[HSE06 hybrid DFT] X1-lutetium monosilicate: calculated electronic band gap = 6.35 eV; vs measured: Lu2SiO5 (C2/c): optical gap 6.6 eV (8 K)